First-principles data

At the GGA-PBEsol level, tetragonal ScAuAg (P4/mmm) (remark: without LO-TO splitting) shows a highest phonon wavenumber at q = 0 (without LO–TO splitting) of 233 cm-1.

According to r²SCAN, monoclinic Ti4Co3IrGe4 (Pm) has a formation energy of -0.62 eV per atom.

At the HSE level, AuCu2GaTe4 (I-42m) shows a near-Fermi-level density of states (DOS, window half-width ≈ 0.4 eV) of 0.466 states/eV per atom.

According to GGA-PBEsol, monoclinic Rb3BAs2 (110) (C2/c) (19.5 Å film) has an E_vac − E_CBM of 1.53 eV.

At the HISS level, substitutional scandium in body-centered cubic vanadium (1 in 32) shows a near-Fermi-level density of states (DOS, window half-width ≈ 0.4 eV) of 0.878 states/eV per atom.

According to HSE, niobium-site lead in D022 niobium trialuminide (I4/mmm) (1 in 9) has a substitutional energy of 5.73 eV.

At the GGA-PBEsol level, a neutral vacant oxygen site in hexagonal SrBi2O6 (P63/mcm) (36-atom cell, from the pure elements) shows an E_f of 1.62 eV.

At the HSE level, a (010) surface slab of Ti2GaGe3 (about 11 Å thick (on the ordered crystal's own axes), with Zr for the outermost Ti) shows a WF of 4.39 eV.

At the HSEsol+SOC level, HfO2 (Pbcn) shows a calculated bandgap energy of 6.30 eV. Experiment gives HfO2 (monoclinic, P21/c) a band gap of 6.0 eV (approximate).

According to rev-vdW-DF2, a nanosheet of monoclinic Sn3S2Se4 (C2/m) (1 layer) has an E_vac − E_CBM of 5.46 eV.

At the HSE level, orthorhombic Mg6Ga5Al (001) (Immm) (12.8 Å film) shows a WF of 3.84 eV.

At the MEAM (force field) level, the (10-10) surface of CrNi5 (P-62m) (14.7 Å film) shows a specific surface energy of 1.95 J m⁻².

According to HSE, orthorhombic Ta2Ti3NbMo10 (Amm2) has a calculated bandgap energy of 0.00 eV.

At the GGA-PBEsol level, cubic strontium nickel molybdate (Sr2NiMoO6) (Fm-3m) shows a calculated bandgap energy of 0.62 eV. When Sr2NiMoO6 (I4/m) is measured, the band gap is 2.1 eV (nanostructure, optical absorption).

At the HSE level, orthorhombic Zr2TaNb3N2 (Imma) shows a near-Fermi-level density of states (DOS, window half-width ≈ 0.4 eV) of 0.512 states/eV per atom and an energy of mixing ΔE_mix (reference states: ZrNb2N and ZrTa2N, both in space group P4/nmm) of -2.127 meV/atom.

According to r²SCAN, rhombohedral BaSrPtSi (11-20) (R3m) (8.5 Å film) has a WF of 2.48 eV.